First-principles data

Ga4Se3S (P3m1) by DFT-LDA (remark: without LO-TO splitting) → top optical phonon 340 cm-1; vs experimental value: Ga4Se3S (alloy, P-6m2): highest zone-centre phonon 324.9 cm⁻¹ (300 K, Raman scattering)
In4AlP5 (R3m), under biaxial strain of +1.2% in the (10-10) plane by DFT (PBE) → mean electron mass 0.06 m_e
SnBiGaTe4, freestanding sheet, lattice fixed to that of SnBiSbTe4 by DFT (PBE) → mean distance to the nearest neighbour 3.033 Å, height between the outermost atoms 10.63 Å, mean distance from the Ga site to its 6 nearest neighbours 3.005 Å
W2B (I4/mcm), under biaxial strain of -1% in the (001) plane by PET-OMat-S (machine-learned potential) → energy relative to the unstrained cell 3.841 meV/atom, mean in-plane stress, positive in tension -5.082 GPa
W2MoS4Se2 (P3m1), uniaxial strain ∥ [0001]: -1% by GFN1-xTB (tight binding) → volume 17.6 Å³/atom
WReS4, freestanding sheet by MS2 → work function 4.42 eV
scheelite-type LuVO4 by DFT (PBEsol) (remark: without LO-TO splitting) → top optical phonon 825 cm-1; vs experimental value: highest zone-centre phonon 830 cm⁻¹ (Raman)
WMoS4 (P-6m2), ε_biax = +3% in the (0001) plane, all other strains zero by GW (G0W0@LDA) → calculated band gap 0.90 eV; vs experimental value: unstrained WMoS4 (alloy, P63/mmc): band gap 1.4 eV (photoluminescence at ambient conditions)
TiAlO3 (R32) by SevenNet-0 (machine-learned potential) → shear modulus (Hill average) 96.08 GPa, Young's modulus (Hill average) 248.8 GPa, elastic constant C11 332.6 GPa, elastic constant C12 145.9 GPa, elastic constant C13 134.2 GPa, elastic constant C33 326.3 GPa
Cd2SeTe (P3m1) by DFT (PBEsol) → energy relative to the Pmc21 structure 6.56 meV/atom
2H delafossite CuInO2 by DFT (PBE) → shear modulus (Hill average) 36.23 GPa, Young's modulus (Hill average) 98.75 GPa, elastic constant C11 162.9 GPa, elastic constant C12 68.31 GPa, elastic constant C13 93.12 GPa
ZnNi3O4 (R-3m), -1% biaxial strain in the (0001) plane by DFT (PBEsol) → calculated band gap 0.67 eV